r2SCAN+rVV10 gives RbOCN (#8) a net magnetic moment μ of 0.0 μB per atom. r²SCAN gives FeMn2OF5 (#113) an enthalpy of formation of -2.6 eV/atom. G0W0@r2SCAN (with r2SCAN's spin-orbit coupling added) gives cubic perovskite HgCsF3 (#221) a theoretical smallest direct gap from G0W0 with spin-orbit coupling of 5.67 eV and a theoretical offset of the smallest direct gap above the band gap in G0W0 with SOC of 2.37 eV. HSE06 gives mercury aluminum chromium fluoride (HgAl2CrF8) (#65) a volume per atom of 15 A^3/atom. r²SCAN predicts that double perovskite ReSr2LiO6 (#87) has a net magnetic moment μ of 0.0 μB per atom. r2SCAN+U predicts that potassium cobalt oxide (K2Co2O5) (#64) has a net magnetic moment μ of 0.0 μB per atom. r2SCAN+rVV10 predicts that Al3AsO6 (#147) has an enthalpy of formation of -2.8 eV/atom. r²SCAN gives KSi2N3 (Pbcn) a volume per atom of 11 A^3/atom. r²SCAN predicts that NaRbP2O6 (#1) has a ρ of 2.95 g/cm^3 and an energy of cohesion of 4.96 eV/atom. r2SCAN+U gives Cs2Fe2O9As2 (#164) a ρ of 4.51 g/cm^3. Experimentally, MgAu2Ga (P63/mmc) has a volume of 17.91 Å³/atom (297 K, diffraction). PBE predicts that MgAu2Ga intermetallic (#194) has a volume per atom of 19 A^3/atom. HSE06 gives potassium barium bismuth oxide (KBa4Bi3O) (#140) an enthalpy of formation of -1.4 eV/atom. r²SCAN gives ZrIr2Cu intermetallic (#139) a net magnetic moment μ of 0.0 μB per atom. r²SCAN gives LaLuAl2O6 (Cm) (no spin) a ρ of 7.35 g/cm^3 and an energy of cohesion of 6.81 eV/atom. r2SCAN+rVV10 gives lanthanum bismuth nickel oxide (LaBiNi2O6) (#12) a volume per atom of 14 A^3/atom. In the lab, KYS2 (R-3m) shows a volume of 25.54 Å³/atom (293 K, diffraction). HSE06 predicts that potassium yttrium sulfide (KYS2) (#166) has a volume per atom of 26 A^3/atom. HSE06 gives lithium nickel platinum oxide (Li2NiPtO4) (#10) a volume per atom of 9 A^3/atom. r²SCAN predicts that iron cobalt zinc arsenide (Fe2Co4ZnAs) (#123) has a ρ of 8.84 g/cm^3, a formation energy with respect to competing phases of 49 meV/atom, an energy of cohesion of 4.20 eV/atom and a N(EF) of 0.23 per eV per atom. r2SCAN+U gives MgMnF6 (R-3) a volume per atom of 12 A^3/atom. r²SCAN gives AcAuAl2 intermetallic (#63) an enthalpy of formation of -0.6 eV/atom. r²SCAN gives AlNaGe2O6 (#146) a ρ of 5.08 g/cm^3, a formation energy with respect to competing phases of 99 meV/atom and an energy of cohesion of 5.10 eV/atom. r2SCAN+rVV10 gives lithium iridium sulfide (LiIrS2) (#62) a Bader charge on S of -0.71 e. r²SCAN predicts that gadolinium silver silicide (GdAgSi) (#187) has an enthalpy of formation of -0.5 eV/atom. HSE06 predicts that cesium potassium cadmium selenide (Cs3KCdSe3) (#159) has a theoretical electronic band gap of 2.7 eV. r2SCAN+U gives potassium chromium tin oxide (KCrSn2O6) (#10) an enthalpy of formation of -2.0 eV/atom. PBE gives Ni2Be5N2 (Immm) a ρ of 4.27 g/cm^3, a formation energy with respect to competing phases of 303 meV/atom, an energy of cohesion of 4.79 eV/atom and a N(EF) of 0.20 per eV per atom. r2SCAN+rVV10 gives RbLiSb2O6 (P-1) a ρ of 5.21 g/cm^3, a formation energy with respect to competing phases of 16 meV/atom and an energy of cohesion of 4.35 eV/atom. r²SCAN predicts that Hf4Nb2BeP (C2) has an enthalpy of formation of -0.4 eV/atom. r2SCAN+U predicts that Cs2NaMnBr6 (I4/mmm) has an enthalpy of formation of -1.6 eV/atom. HSE06 predicts that CaHI (#129) has a theoretical electronic band gap of 4.1 eV. r²SCAN gives molybdenum ruthenium phosphide (MoRuP) (#62) a bulk modulus of 277 GPa. r²SCAN predicts that barium scandium oxide (Ba3Sc4O9) (#166) has an enthalpy of formation of -3.5 eV/atom.